Q: What does HISS give for As$_{2}$La$_{3}$Se (Immm, No. 71) (on the lattice of La3As2S)?
A: The frequency of the lowest Γ-point optical mode (negative values denote imaginary frequencies) is 90.76 cm-1.

Task: estimate the r2SCAN result for Zr2Pt2GaSb (I-42d) (+0.8% uniaxial strain along [110]).
Answer: frequency of the lowest Γ-point optical mode (negative values denote imaginary frequencies) 97.76 cm-1

Q: What does PBEsol give for aluminum phosphate (AlPO$_{4}$) (Cmmm, No. 65)?
A: The frequency of the lowest Γ-point optical mode (negative values denote imaginary frequencies) is 190.7 cm-1, the orientation-averaged phonon thermal conductivity at 300 K is 56.06 W/(m·K) and the isotropic average of the lattice thermal conductivity tensor at 300 K in the absence of isotopic disorder is 56.24 W/(m·K).

Task: estimate the PBEsol result for Hg$_{3}$Se$_{4}$Zn (R3m, No. 160) (-1% biaxial strain in the (11-20) plane).
Answer: frequency of the lowest Γ-point optical mode (negative values denote imaginary frequencies) 18.32 cm-1

Task: estimate the PBEsol result for CuInSiS4 (I-4).
Answer: frequency of the lowest Γ-point optical mode (negative values denote imaginary frequencies) 83.79 cm-1, mean clamped-ion dielectric constant 7.226 and long-wavelength refractive index n$_{∞}$ averaged over polarisation directions 2.688

Q: What does MACE-MPA-0 (machine-learned potential) give for CMgY$_{3}$ (Pm$\bar{3}$m, No. 221)?
A: The frequency of the lowest Γ-point optical mode (negative values denote imaginary frequencies) is 95.12 cm-1.

Q: What does PBEsol give for marcasite-type RuSb2 (Pnnm)?
A: The frequency of the lowest Γ-point optical mode (negative values denote imaginary frequencies) is 88.44 cm-1.

Q: What does PBEsol give for Cs3Li2I5 (Imm2)?
A: The frequency of the lowest Γ-point optical mode (negative values denote imaginary frequencies) is 26.20 cm-1, the mean clamped-ion dielectric constant is 3.481 and the long-wavelength refractive index n$_{∞}$ averaged over polarisation directions is 1.866.

Q: What does PBEsol give for AgZr$_{3}$ (I4/mmm, No. 139) (on the lattice of MgZr3)?
A: The frequency of the lowest Γ-point optical mode (negative values denote imaginary frequencies) is 69.14 cm-1.

Task: estimate the PET-OMat-S (machine-learned potential) result for gupeiite (triiron silicide) (-0.8% uniaxial strain along [001]).
Answer: frequency of the lowest Γ-point optical mode (negative values denote imaginary frequencies) 250.6 cm-1

Task: estimate the PBEsol result for Hf$_{3}$N$_{4}$Sc$_{2}$ (P$\bar{3}$m1, No. 164).
Answer: frequency of the lowest Γ-point optical mode (negative values denote imaginary frequencies) 65.27 cm-1, ρ$_{ph}$(300 K) in the ab plane 77.78 μΩ-cm, ρ$_{ph}$(300 K) along c 70.38 μΩ-cm, λ$_{ep}$ 0.633 and electronic mean free path at T = 300 K 3.663 nm

Q: What does PBEsol give for F$_{2}$Mn$_{2}$OSr$_{2}$Te$_{2}$ (I4/mmm, No. 139)?
A: The frequency of the lowest Γ-point optical mode (negative values denote imaginary frequencies) is 51.15 cm-1.

As measured, LiIO3 (P63) has a thermal conductivity of 0.65 W/(m K) (along c, 298 K), a thermal conductivity of 1.27 W/(m K) (in the basal plane, 298 K) and a thermal conductivity of 0.65 W/(m K) (along c, 300 K).
Task: estimate the PBEsol result for hexagonal lithium iodate.
Answer: frequency of the lowest Γ-point optical mode (negative values denote imaginary frequencies) 107.5 cm-1, orientation-averaged phonon thermal conductivity at 300 K 2.345 W/(m·K), in-plane (⊥ c) lattice thermal conductivity at 300 K 2.243 W/(m·K), lattice contribution to the c-axis thermal conductivity at 300 K 2.548 W/(m·K) and isotropic average of the lattice thermal conductivity tensor at 300 K in the absence of isotopic disorder 2.350 W/(m·K)

Q: What does PET-OMAD-S (machine-learned potential) give for AlC$_{4}$HfZr$_{2}$ (Pmmm, No. 47)?
A: The frequency of the lowest Γ-point optical mode (negative values denote imaginary frequencies) is 131.9 cm-1.

Q: What does r2SCAN give for AsNiSc (F$\bar{4}$3m, No. 216) (-1% biaxial strain in the (001) plane)?
A: The frequency of the lowest Γ-point optical mode (negative values denote imaginary frequencies) is 209.6 cm-1, the orientation-averaged phonon thermal conductivity at 300 K is 15.96 W/(m·K), the in-plane (⊥ c) lattice thermal conductivity at 300 K is 16.27 W/(m·K), the lattice contribution to the c-axis thermal conductivity at 300 K is 15.33 W/(m·K) and the isotropic average of the lattice thermal conductivity tensor at 300 K in the absence of isotopic disorder is 16.47 W/(m·K).

Q: What does PBEsol give for AlO$_{4}$ScZn (R3m, No. 160)?
A: The frequency of the lowest Γ-point optical mode (negative values denote imaginary frequencies) is 106.7 cm-1, the mean clamped-ion dielectric constant is 4.096, the long-wavelength refractive index n$_{∞}$ averaged over polarisation directions is 2.024 and the birefringence n$_{∥}$ − n$_{⊥}$ relative to the optic axis is -0.057.